First-principles data

| compound | space group | system | theory | remark | result | measured |
|---|---|---|---|---|---|---|
| NaInO2 | R-3m | - | GGA-PBEsol | doubtful: the cell is unstable against strain in DFT | c11 156.9 GPa; c12 58.48 GPa; c13 41.92 GPa; c33 252.9 GPa; c44 -27.27 GPa | - |
| Hf2Si | I4/mcm | on the lattice of Ta2Si | LDA+SOC | - | D(E) averaged from about 0.2 eV below to about 0.2 eV above EF 0.420 states/eV per atom | - |
| TiTaCN | P4/mmm | - | GGA-PBEsol | - | bulk resistivity at room temperature 18 μΩ-cm | - |
| AlBAs2 | R3m | at 15 GPa | TPSS | - | volume 16 Å³/atom | - |
| ZrSiC2 | P3m1 | -4.5% biaxial strain in the (0001) plane | GGA-PBEsol | - | ⟨σ∥⟩ (tension positive) -12.35 GPa | - |
| AgCu2Sb | P-6m2 | on the lattice of InCu2Sb | r²SCAN | - | basal-plane ρλ 9.152 10⁻¹⁶ Ω m²; bulk resistivity × MFP, c direction 8.286 10⁻¹⁶ Ω m² | - |
| IrCu | P-6m2 | - | r²SCAN | - | bulk resistivity at room temperature 23 μΩ-cm | - |
| NaCl-type CaSe | - | - | GW (G0W0 from LDA) | - | theoretical lowest direct bandgap 4.435 eV | smallest direct gap = 4.9 eV (NaCl type, single crystal, 2 K, direct gap at X point) |
| ilmenite-type MgGeO3 | R-3 | at 12 GPa | HSE06@PBE | - | theoretical band gap Eg 6.4 eV | MgGeO3 (Pbca) at ambient pressure: optical gap = 5.68 eV (polycrystal, 295 K, diffuse reflectance) |
| geikielite (MgTiO3) | R-3 | at 5 GPa | PET-OMAD-S (machine-learned potential) | - | Hill shear modulus 92.37 GPa; Young's modulus (Voigt–Reuss–Hill average) 238.6 GPa; c11 349.1 GPa; c12 163.0 GPa; c13 111.5 GPa; c33 274.3 GPa | - |
| Li | Fm-3m | +2.4% biaxial strain in the (110) plane | MEAM (force field) | - | elastic strain energy 1.978 meV per atom; ⟨σ∥⟩ (tension positive) 0.610 GPa | - |
| Lu | P63/mmc | - | WC+SOC | - | theoretical band gap Eg 0.0 eV | band gap = 0 eV (a metal, no gap) |
| ordered AlAs0.5P0.5 | P-4m2 | - | PET-OMat-S (machine-learned potential) | - | volume 22 Å³/atom | - |
| antiperovskite Ni3CdN | - | - | GGA-PBE | - | D(E) averaged from about 0.2 eV below to about 0.2 eV above EF 0.635 states/eV per atom | - |
| D022 TiAl3 | - | - | PW91 | - | D(E) averaged from about 0.2 eV below to about 0.2 eV above EF 0.440 states/eV per atom; average vF 4.566 10⁵ m/s | - |
| D022 VAl3 | - | at 12 GPa | GGA-PBE | - | average vF 2.244 10⁵ m/s | - |
| ZrTaNb2N4 | P-6m2 | - | r²SCAN | - | c33 644.4 GPa; c44 175.3 GPa; ν_VRH 0.244; longitudinal sound velocity vl (polycrystalline) 7.700 km/s; transverse acoustic velocity vT in polycrystalline form 4.480 km/s; ΘD (elastic) 666.7 K | - |
| ZnSe | - | -2% biaxial strain in the (111) plane | GGA-PBEsol | - | lowest zone-centre optic mode frequency (negative when imaginary) 217.6 cm^-1 | - |
| NaLi2F3 | Immm | - | PBE+D3(BJ) | - | effective mass of electrons 0.72 mₑ | - |
| fluorite-type BaCl2 | - | - | PET-OMAD-S (machine-learned potential) | - | bulk modulus B0 32 GPa | BaCl2 (Pnma): bulk modulus = 47.2 GPa |
| Pt7Li | Fm-3m | - | DFT-LDA | - | D(E) averaged from about 0.2 eV below to about 0.2 eV above EF 1.061 states/eV per atom | - |
| rock-salt LaS | Fm-3m | +1% biaxial strain in the (001) plane | GGA-PBEsol | - | density 5.700 g/cm^3; mean distance to the closest neighbouring atom 2.897 Å; smallest first-neighbour distance of sulfur 2.897 Å; d_max from S to its first coordination shell 2.932 Å; ε⊥ (normal to the (001) plane) -0.206 % | unstrained LaS (cubic, Fm-3m): density = 5.61 g/cm³ (298 K) |
| Sr2MoWO8 | I-4 | - | GGA-PBEsol | - | orientationally averaged effective hole mass (harmonic average) 2.427 mₑ; Hill shear modulus 32.97 GPa; Young's modulus (Voigt–Reuss–Hill average) 85.78 GPa; maximum zone-centre vibrational frequency of the computational cell 913.5 cm^-1; alloy formation enthalpy from the I41/a parent compounds SrMoO4 and SrWO4 0.171 meV per atom; ν_VRH 0.301 | - |
| Na4H3Cl | Pm-3m | - | PET-OMAD-S (machine-learned potential) | - | transverse acoustic velocity vT in polycrystalline form 3.249 km/s; ΘD (elastic) 413.1 K | - |